Calculated properties

revTPSS predicts that monoclinic CuO [C2/c] (remark: the same as without the splitting, since it is a metal in revTPSS) has a highest Γ-point phonon frequency including LO-TO splitting of 549 1/cm.

PBE0 predicts that orthorhombic perovskite NaOsO3 has a cell parameter a of 5.367 Å, a unit-cell edge length b of 7.562 Å and a c-axis length of 5.322 Å. In experiments on NaOsO3 (Pnma), a = 5.338, b = 5.383, c = 7.582 Å (orthorhombic perovskite, single crystal, Pbnm setting, single-crystal XRD, on the paper's own axes).

LC-ωPBE gives chalcopyrite AgAlSe2 [I-42d] (on the r2SCAN structure) a calculated electronic band gap of 7.00 eV. When it is measured, the band gap is 2.55 eV (chalcopyrite).

HISS gives KAg2SbS4 [I-42m] (using the r2SCAN-rVV10 relaxed structure) a calculated smallest valence-to-conduction band separation at the same k-point of 2.48 eV.

PBEsol+U gives EuWO4 [I41/a] (remark: on the crystal relaxed again in that) an ε∞ of 3.91. In experiments on it, the electronic permittivity is 3.24 (scheelite type).

vdW-DF2 gives yttrium nickel borocarbide [I4/mmm] an elastic constant C33 of 230 GPa, an elastic constant C44 of 52.9 GPa and an elastic constant C66 of 102 GPa. As measured, it has a C33 of 261 GPa (300 K, ultrasound), a C44 of 64.3 GPa (77 K, ultrasonic phase method) and a C66 of 143 GPa (300 K, time of flight).

r2SCANh gives gold monoselenide [C2/m] an average volume per atom of 25.3 Å3/atom. As measured, AuSe (C2/m) has a volume of 23.02 Å³/atom (diffraction).

HSE gives SrCd2Sb2 [P-3m1] a calculated smallest valence-to-conduction band separation at the same k-point of 0.63 eV.

GGA-PBE gives 1T-PtS2 [P-3m1] (remark: it relaxed far from the starting structure) an average volume per atom of 24.0 Å3/atom. In experiments on it, the volume is 18.26 Å³/atom (diffraction).

PBE0 predicts that Bi12GeO20 [I23] has a calculated smallest valence-to-conduction band separation at the same k-point of 4.74 eV.

revTPSS predicts that AlB2-type VB2 [P6/mmm] has a cell parameter a of 2.983 Å and a c-axis length of 2.993 Å. As measured, it has a = 3, c = 3.1 Å (hexagonal).

r2SCAN+rVV10 predicts that wurtzite indium nitride has a bulk elastic modulus of 144 GPa. Measurements on it find a bulk modulus of 125.5 GPa (powder, x-ray diffraction in a diamond-anvil cell).

PBE+D3 gives magnesium thiogallate [C2/c] an ε∞ of 5.81.

rev-vdW-DF2 predicts that NaYbP2S6 [P-1] has a net magnetic moment μ of 0.09 μB/atom.

r2SCANh predicts that Ag5IO6 [R-3c] (on the r2SCAN structure) has a calculated electronic band gap of 0.96 eV. As measured, it has a band gap of 1.4 eV (optical).

HSEsol gives zirconium triiodide [Pmmn] a ΔHf of -1.13 eV/atom. As measured, ZrI3 (phase not stated) has a formation enthalpy of -397.48 kJ/mol (298 K).

BEEF-vdW predicts that Ni3Sn4 [C2/m] has an elastic constant C33 of 150 GPa, an elastic constant C44 of 56.2 GPa and an elastic constant C66 of 41.7 GPa.

HSEsol gives lithium triniobate [P21/c] a ΔHf of -2.78 eV/atom.

BLYP predicts that lithium trihydrogen selenite [Pc] (remark: it relaxed far from the starting structure) has a ΔHf of -1.01 eV/atom. Experiment gives it a formation enthalpy of -1371.7 kJ/mol (single crystal, 298.15 K, solution calorimetry).

optB88-vdW predicts that C16 Zr2Ni has a Ni spin moment of 0.00 μB.

HISS gives K3Cu3Th2S7 [Cmcm] (using the r²SCAN-relaxed structure) a calculated electronic band gap of 2.63 eV. In the lab, it shows an optical gap of 2.49 eV (at an unstated temperature, by optical spectroscopy).

LAK predicts that filled skutterudite CeRu4P12 has a Ce spin moment of 0.00 μB.

revPBE predicts that fluorite cadmium fluoride (remark: without LO-TO splitting) has a highest optical phonon frequency at Γ of 272 1/cm. Experiment gives it a highest zone-centre phonon of 315 cm⁻¹ (300 K, Raman scattering).

optB86b-vdW gives rutile germanium dioxide an elastic constant C33 of 519 GPa, an elastic constant C44 of 139 GPa and an elastic constant C66 of 240 GPa. In experiments on it, the C33 is 599.4 GPa (rutile structure, 298 K), the C44 is 161.5 GPa (single crystal, ultrasonics) and the C66 is 258.4 GPa (rutile structure, 298 K).